formula & symmetry & system & experiment & method & remark & volume per atom [A^3/atom] \\
\hline
monoclinic GeSi$_5$N$_8$ & Pm & - & - & PET-OMAD-S (machine-learned potential) & - & 11 \\
trigonal Mg$_2$Zn$_2$Se$_3$Te & P3m1 & - & - & GGA-PBE & - & 27 \\
orthorhombic Pb$_2$FeTaO$_6$ (lead iron tantalum oxide) & Pmm2 & (010) plane strained biaxially by -1% & - & PET-OMat-S (machine-learned potential) & not the ground state & 13 \\
hexagonal TiSiC$_2$ & P6$_3$mc & - & - & SevenNet-0 (machine-learned potential) & - & 12 \\
trigonal TaSn$_2$S$_3$Se$_3$ & P3m1 & 0.5 GPa & - & optB88-vdW & - & 24 \\
trigonal In$_4$Te$_2$SeS & P3m1 & - & - & PET-OMat-S+D3(BJ) (machine-learned potential) & - & 32 \\
monoclinic HfTi$_3$Si$_4$ (hafnium titanium silicide) & Pm & - & - & GGA-PBEsol & - & 15 \\
Heusler CrFe$_2$Al & - & - & - & r²SCAN & doubtful & 12 \\
LaLuAl2O6 & I-42m & - & - & GGA-PBE & - & 11 \\
tetragonal ScInAlN$_3$ (scandium indium aluminum nitride) & I4mm & uniaxially strained by -1% along [110] & - & GGA-PBEsol & - & 11 \\
orthorhombic AlBP$_2$ & Pmma & - & - & rev-vdW-DF2 & - & 19 \\
hexagonal intermetallic LiCaPb & P$\bar{6}$m2 & - & volume = 25.73 Å³/atom (293 K, diffraction) & AM05 & - & 26 \\
W7Mo & P-4m2 & - & - & GGA-PBEsol & - & 16 \\
tetragonal intermetallic Na$_3$In & I4/mmm & 2 GPa & - & GGA-PBEsol & - & 26 \\
monoclinic PtMoTe$_4$ (platinum molybdenum telluride) & P2/m & - & - & r2SCAN+rVV10 & - & 26 \\
trigonal SnWS$_2$Se$_2$ & P3m1 & - & - & r2SCAN+D3(BJ) & - & 21 \\